Simulation summary

- bcc In: DFT-PBE theoretical density 6.975 g/cm^3, average nearest-neighbour interatomic distance 3.287 angstrom, a 3.795 angstrom, avg. NN distance at the In site (8 neighbors) 3.287 angstrom [experiment: In (face-centred tetragonal, I4/mmm): density = 7.31 g/cm³ (293 K)]
- GeSn (#216): DFT-r2SCAN formation energy 0.03 eV per atom
- Mo$_2$Se$_3$Te (#164): DFT-HSE06 calculated bandgap 0.65 eV [experiment: Mo2Se3Te (alloy, P63/mmc): optical gap = 1.42 eV (1 layer, photoluminescence peak)]
- Ge$_2$NbSi$_2$Ti$_3$ (#47), ε_[001] = -1%, uniaxial: DFT-r2SCAN maximum first-shell bond length around titanium 2.974 angstrom, mean transverse normal strain 0.413 %
- Al$_2$Cd$_2$O$_5$ (#164), pressure: 4 GPa: rev-vdW-DF2 volume per atom 10.8 Å^3/atom
- Pb$_4$S$_2$SeTe (#160): DFT-HSE06 calculated bandgap 0.83 eV
- Ag (Im-3m): rSCAN (remark: doubtful: it includes the strain energy of another functional's geometry) total energy with respect to the face-centered cubic phase 42.00 meV per atom
- HfO$_8$TiV$_2$ (#35), ε_[100] = -2.4%, uniaxial: MACE-MPA-0 (machine-learned potential) volume per atom 10.9 Å^3/atom